With DD-RSH-CAM+SOC, we obtain for Na2SrPbCl6 (R3) (+3.38% shear strain between [11-20] and [1-100]) a calculated VBM–CBM gap of 6.35 eV. Calculations on CsTlHfF6 (P312, #149) with DFT (r2SCAN) yield a minimum optical phonon frequency ω_min at the Γ point (imaginary modes negative) of -33.74 cm⁻¹, a direction-averaged optical dielectric constant of 2.121, a n∞ (orientational average) of 1.456 and an extraordinary minus ordinary refractive index of -0.075. With r2SCAN+rVV10, we obtain for MgAg2SnS4 (P-42m, #111) a volume per atom of 23.5 Å^3/atom. Experimentally, CrSe2 (1H (trigonal prismatic) monolayer, P63/mmc) has a band gap of 0.75 eV (monolayer, film, nanostructure, scanning tunneling spectroscopy). Calculations on CrSe2 (Pa-3, #205) (on the lattice of CrS2) with DFT (PBEsol) yield a calculated VBM–CBM gap of 0.00 eV.